Computed values

At the r2SCAN+U level, Sr2NiUO6 (C2/m) shows a theoretical smallest direct band-gap energy Eg,dir of 1.57 eV. According to r2SCAN, FeMoO3(AsO4) (R3) has a theoretical smallest direct band-gap energy Eg,dir of 2.36 eV. According to HSE06, Cs3Sb7 (R3c) has a theoretical smallest direct band-gap energy Eg,dir of 1.87 eV. According to PBE, lithium metaborate (LiBO2) (P41212) has a theoretical smallest direct band-gap energy Eg,dir of 7.44 eV. As measured, LiBO2 (P21/c) has an optical gap of 7.56 eV (vacuum-UV transmission cutoff). At the r2SCAN+rVV10 level, KTa2O4Cl2F (I4/mmm) shows a theoretical smallest direct band-gap energy Eg,dir of 3.58 eV. At the HSE06 level, perovskite BaZrS3 (Pnma) shows a theoretical smallest direct band-gap energy Eg,dir of 1.80 eV. Experiment gives BaZrS3 (Pnma) a band gap of 1.81 eV (distorted perovskite, ceramic, 300 K, photoluminescence). According to HSE06, silver aluminum ditelluride (AgAlTe2) (P-4m2) has a theoretical smallest direct band-gap energy Eg,dir of 1.43 eV. Experiment gives AgAlTe2 (I-42d) a band gap of 2.27 eV. According to HSE06, Ca2H(BH4)3 (P1) has a theoretical smallest direct band-gap energy Eg,dir of 3.94 eV. According to HSE06, K6MgSi8 (Pa-3) has a theoretical smallest direct band-gap energy Eg,dir of 2.61 eV. At the HSE06 level, CsMn4AsSe3 (Amm2) shows a theoretical smallest direct band-gap energy Eg,dir of 2.51 eV and a ρ of 3.82 g/cc. According to r2SCAN+U, Li7Fe6O12F (R-3) has a theoretical smallest direct band-gap energy Eg,dir of 2.60 eV. According to HSE06, K4PdPtTe4 (Pmmm) has a theoretical smallest direct band-gap energy Eg,dir of 1.83 eV. According to HSEsol, TlLaS2 (R-3m) has a theoretical smallest direct band-gap energy Eg,dir of 3.10 eV, a ρ of 5.97 g/cc and a signed distance to the hull of all other phases (positive above) of 13 meV per atom. According to HSE06, K2Po (Fm-3m) has a theoretical smallest direct band-gap energy Eg,dir of 2.40 eV. According to r2SCANh, cadmium thiogermanate (Cd4GeS6) (Cc) has a theoretical smallest direct band-gap energy Eg,dir of 2.48 eV, a ρ of 4.54 g/cc and a signed distance to the hull of all other phases (positive above) of 1 meV per atom. As measured, it has a band gap of 2.49 eV (single crystal, direct, photocurrent quantum yield spectra) and a density of 4.57 g/cm³ (monoclinic). According to HSE06, diprotactinium pentoxide (Pa2O5) (R-3m) has a theoretical smallest direct band-gap energy Eg,dir of 3.02 eV.